HSE predicts that LiAcTeF2 (R-3m) has a theoretical band gap of 3.55 eV.

In the lab, HoScO3 (Pnma) shows a volume of 12.26 Å³/atom (diffraction). r²SCAN gives monoclinic HoScO₃ (Cm, no. 8) a volume of 12.3 Å³/atom.

Experiment gives BaCu2Se2 (Pnma) a band gap of 1.63 eV (diffuse reflectance). r²SCAN predicts that α-BaCu₂Se₂ (treated as non-magnetic) has a theoretical least direct gap of 0.99 eV.

r²SCAN gives hexagonal Ti₂InB₂ (P6₃/mmc, no. 194) an energy of formation of -0.80 eV/atom.

DD-r2SCANH with spin-orbit coupling gives rhombohedral Ba₂Cd(BO₃)₂ (R3̄m, no. 166) a theoretical band gap of 6.63 eV.

r²SCAN gives Ba4ZnTiOs2O12 (P4/mmm) a volume of 13.1 Å³/atom.

r²SCAN gives hexagonal SrZnSn (P6₃/mmc, no. 194) a density of 5.33 g/cm³, an energy above competing phases of -50 meV/atom, a cohesive energy of 2.80 eV/atom and a states at Fermi level of 0.13 per eV per atom.

r2SCAN+rVV10 gives (C4H8O2)(Br2) (C2/m) a volume of 10.6 Å³/atom.

r2SCAN+U gives SrMn(PO4)2 (C2/m) a volume of 12.2 Å³/atom.

r²SCAN predicts that monoclinic YTiTaO₆ (Cm, no. 8) has a density of 5.91 g/cm³, an energy above competing phases of 21 meV/atom and a cohesive energy of 7.22 eV/atom.

r²SCAN predicts that cubic CsLiSO₄ (F4̄3m, no. 216) has a density of 3.29 g/cm³, an energy above competing phases of 11 meV/atom and a cohesive energy of 4.42 eV/atom.

In experiments on TlPdF3 (Pm-3m), the density is 7.67 g/cm³ (perovskite, X-ray). r²SCAN gives cubic TlPdF₃ (Pm3̄m, no. 221) a density of 7.68 g/cm³, an energy above competing phases of -44 meV/atom and a cohesive energy of 3.44 eV/atom.

DD-r2SCANH with spin-orbit coupling gives HgV2O6 (C2/m) a theoretical band gap of 4.36 eV.

PBE0 gives LiAlS2 (Pna21) a theoretical least direct gap of 6.10 eV and a density of 2.05 g/cm³.

PBEsol, at 300 K with vibrations gives monoclinic BaCaCl₄ (C2/c, no. 15) a volume at 300 K with vibrations by PBEsol of 29.90 Å³ per atom.

r2SCAN+U predicts that tetragonal TiRuO₄ (I4₁/a, no. 88) has a volume of 10.6 Å³/atom.

HSE gives rhombohedral MgVO₂ (R3̄m, no. 166) an energy of formation of -2.65 eV/atom.

HSE gives La2Zr2O7 (Fd-3m) a theoretical band gap of 5.60 eV.

Experiment gives LaFeO3 (Pnma) a Néel temperature of 750 K (approximate). r2SCAN+U fit to orders, Monte Carlo predicts that orthorhombic LaFeO3 (Pnma) has a Néel temperature by the fit to orders of 612 K.

HSE gives SrMgF4 (Cmc21) a net moment of 0.00 μB/atom.

r²SCAN predicts that orthorhombic V₄SeS₃ (Cmcm, no. 63) has a theoretical band gap of 1.26 eV.

GGA-PBE gives hexagonal CeAuIn (P6̄2m, no. 189) an energy of formation of -0.63 eV/atom.

In experiments on Co2MnGa (Fm-3m), the saturation moment per atom is 1.012 μB (L21 full Heusler (Cu2MnAl type), magnetometry). r²SCAN gives Heusler Co₂MnGa (Fm3̄m, no. 225) a net moment of 1.10 μB/atom.

r²SCAN gives monoclinic SrBiF₇ (P2₁, no. 4) a density of 4.61 g/cm³, an energy above competing phases of -49 meV/atom and a cohesive energy of 3.89 eV/atom.

r2SCAN+U gives trigonal CoPa₂O₆ (P3̄m1, no. 164) a largest atomic moment of 2.66 μB, a magnetisation of 0.00 T and a lead of parallel spins over the best other order of -1 meV per magnetic atom.

HSEsol gives tetragonal NaLiAl₂Te₄ (I4̄2m, no. 121) a net moment of 0.00 μB/atom.

DD-RSH-CAM with spin-orbit coupling gives cubic Cs₂RbInBr₆ (Fm3̄m, no. 225) a theoretical band gap of 5.79 eV.

r²SCAN predicts that CsRbScF5 (Pmmm) has an energy of formation of -3.67 eV/atom.

r2SCAN+rVV10 gives tetragonal Cs₂MgNiH₆ (I4/mmm, no. 139) a theoretical least direct gap of 0.29 eV.

GGA-PBE gives orthorhombic SrCrHO₂ (Pmma, no. 51) a net moment of 0.00 μB/atom.

HSE gives orthorhombic NaCl₃ (Cmcm, no. 63) a theoretical least direct gap of 4.17 eV.

GGA-PBE gives tetragonal Ta₆CoGe₂ (I4/mcm, no. 140) a volume of 16.6 Å³/atom.